Computed values

Crystal, Symmetry, System, Method, Remark, Result, measured
tetragonal InAlSn₂, "P4/mmm, #123", -, DFT (r2SCAN), without LO-TO splitting, ω_max(Γ) 191 cm⁻¹, -
PbTiO3, Imma, -, PBEsol+U, -, direction-averaged optical dielectric constant 7.396; static refractive index n(0) averaged over directions 2.720, "PbTiO3 (P4mm): electronic permittivity = 7 (300 K), refractive index = 2.668 (ceramic, at 633 nm, 300 K, ellipsometry)"
hexagonal ScZrSnN, "P6̄m2, #187", cell parameters taken from ScTiSnN, hybrid DFT (HSE06), -, mean density of states in a window of roughly ±0.2 eV centred on EF 0.230 states/eV per atom, -
monoclinic BaInAu₂Zn₂, "C2/m, #12", -, DFT (r2SCAN), -, cell volume per atom 23.1 Å³ per atom, -
cubic Cs₂LiScCl₆, "Fm3̄m, #225", -, hybrid DFT (HSE06), -, lattice parameter a 10.34 Å; volumetric mass density 3.186 g/cm3; average nearest-neighbour interatomic distance 2.750 Å, -
monoclinic Ba₂InAl₃, "Cm, #8", -, PET-OMat-S (machine-learned potential), without LO-TO splitting, ω_max(Γ) 246 cm⁻¹, -
tetragonal Sc₂HfZn, "P4/mmm, #123", -, DFT-PBEsol, without LO-TO splitting, ω_max(Γ) 198 cm⁻¹, -
cubic Fe₃RuSi₄, "Im3̄m, #229", -, DFT (LDA), -, cell volume per atom 10.6 Å³ per atom, -